Cu2SiS3 (Cc): theory against experiment

Density
- calculated, B3LYP: 3.71 g/cm³
- lab: 3.924 g/cm³ (monoclinic, from X-ray cell)
- lab: 3.63 g/cm³ (low-temperature)
- lab: 3.9 g/cm³ (monoclinic, low-temperature modification, experimental density)

Band gap
- calculated, DD-r2SCANH with spin-orbit coupling: 2.36 eV
- calculated, B3LYP: 2.61 eV
- lab: 2.56 eV (powder)